{"compound": "antimony triiodide", "space_group": "R-3", "system": "lattice fixed to that of AsI3", "method": "HSE06@PBE", "calculated bandgap [eV]": 2.55, "expt.": "unstrained SbI3 (R-3): band gap 2.1 eV (single crystal, 295 K, optical absorption)"}
{"compound": "CdZn2Te3", "space_group": "P3m1", "method": "HSE06@PBE", "calculated bandgap [eV]": 1.70}
{"compound": "normal spinel magnesium orthotitanate", "space_group": "Fd-3m", "system": "at 7.5 gigapascals", "method": "PBE", "calculated bandgap [eV]": 4.48}
{"compound": "Pd1 Pt1 Se4", "space_group": "P2_1/c", "system": "ε_biax = -1% in the (010) plane", "method": "HSE06@PBE", "calculated bandgap [eV]": 0.69}
{"compound": "sodium cobalt oxide", "space_group": "Pmmn", "system": "+1% uniaxial deformation along [001]", "method": "PBE", "calculated bandgap [eV]": 0.00}
{"compound": "H1 Se1", "space_group": "P4_12_12", "method": "HSE06@PBE", "calculated bandgap [eV]": 3.32}
{"compound": "SnGeSi2O8", "space_group": "Cmm2", "system": "+2.4% uniaxial strain along [100]", "method": "rSCAN", "calculated bandgap [eV]": 3.00}
{"compound": "wurtzite gallium phosphide", "space_group": "P6_3mc", "method": "PBE", "calculated bandgap [eV]": 1.29, "expt.": "GaP (P63mc): band gap 2.19 eV (nanostructure, film, 10 K, photoluminescence excitation)"}
{"compound": "O6 Pb2 Sn1 Zr1", "space_group": "Pmm2", "method": "PBEsol+U", "calculated bandgap [eV]": 2.18}
{"compound": "In1 N6 Sc4 Y1", "space_group": "Cm", "system": "ε_biax = -1% in the (100) plane", "method": "LAK", "calculated bandgap [eV]": 1.03}
{"compound": "Ba1 Hg2 S7 Si2", "space_group": "Pc", "system": "lattice fixed to that of BaHg2Si2Se7", "method": "PW91", "calculated bandgap [eV]": 1.81}
{"compound": "Cd1 O5 Se2", "space_group": "C2/c", "method": "PBEsol", "calculated bandgap [eV]": 3.02}
{"compound": "Ge1 S1 Se1 Sn1", "space_group": "Pm", "method": "HSE06@PBE", "calculated bandgap [eV]": 0.96}
{"compound": "Hf1 O6 Pb2 Sn1", "space_group": "Amm2", "method": "WC", "calculated bandgap [eV]": 2.30}
{"compound": "Ag6 Cd1 Li1", "space_group": "P4/mmm", "method": "AM05", "calculated bandgap [eV]": 0.00}
{"compound": "Ag1 C1 Li1 O3", "space_group": "Cc", "method": "LAK", "calculated bandgap [eV]": 2.69}
{"compound": "H2 Na1 O2 Rb1", "space_group": "Pm", "system": "under biaxial strain of +3% in the (001) plane, other dimensions fixed", "method": "GW (G0W0 from PBE)", "calculated bandgap [eV]": 5.21}
{"compound": "Cd2 S1 Se1", "space_group": "R3m", "system": "at 3 gigapascals", "method": "PBEsol", "calculated bandgap [eV]": 0.59}
{"compound": "spinel magnesium orthosilicate", "system": "-1.6% uniaxial deformation along [110]", "method": "HSE06@PBE", "calculated bandgap [eV]": 6.94, "expt.": "unstrained Mg2SiO4 (forsterite, Pnma): band gap 8.7 eV (300 K, normal-incidence specular reflectance)"}
{"compound": "In1 N3 Sc2", "space_group": "P-3m1", "system": "lattice fixed to that of Sc2GaN3", "method": "HSE06", "calculated bandgap [eV]": 2.13}
{"compound": "CaSrZr2O6", "space_group": "Amm2", "method": "HSE06@PBE", "calculated bandgap [eV]": 5.46}
{"compound": "indium niobate", "space_group": "Pnna", "system": "lattice fixed to that of BiNbO4", "method": "LDA", "calculated bandgap [eV]": 1.26}
{"compound": "niobium disulfide", "space_group": "Pa-3", "system": "at 8 gigapascals", "method": "PBEsol", "calculated bandgap [eV]": 0.00, "expt.": "NbS2 (P63/mmc) at ambient pressure: band gap 0 eV (a metal, no gap)"}
{"compound": "HgFeAl4Se8", "space_group": "F-43m", "method": "PBE", "calculated bandgap [eV]": 0.00}
{"compound": "Ag2Cu3Se4", "space_group": "P-43m", "method": "PBEsol", "calculated bandgap [eV]": 0.00}
{"compound": "K1 O6 Te2", "space_group": "Fd-3m", "method": "PBEsol+D3(BJ)", "calculated bandgap [eV]": 0.00}
{"compound": "Cs2 F6 Mo1 Na1", "space_group": "Fm-3m", "system": "under biaxial strain of +2.4% in the (111) plane, other dimensions fixed", "method": "HSE06@PBE", "calculated bandgap [eV]": 4.01}
{"compound": "HfGeSi4N8", "space_group": "I-4", "system": "-3% biaxial strain in the (001) plane", "method": "PBE", "calculated bandgap [eV]": 2.50}
{"compound": "calcium carbonate", "space_group": "Pnma", "method": "SCAN", "calculated bandgap [eV]": 5.44}
{"compound": "Ge4Si", "space_group": "Imma", "system": "+3% biaxial strain in the (001) plane", "method": "SCAN", "calculated bandgap [eV]": 0.00, "expt.": "unstrained Ge0.8Si0.2 (alloy, Fd-3m): band gap 0.86 eV (single crystal)"}
{"compound": "Sr3Ru2SnO9", "space_group": "Cmmm", "system": "-0.75% biaxial strain in the (001) plane", "method": "PBE", "calculated bandgap [eV]": 0.00}
{"compound": "As2 Mo1 P2 W1", "space_group": "Cm", "system": "+2% uniaxial deformation along [001]", "method": "PBEsol", "calculated bandgap [eV]": 0.00}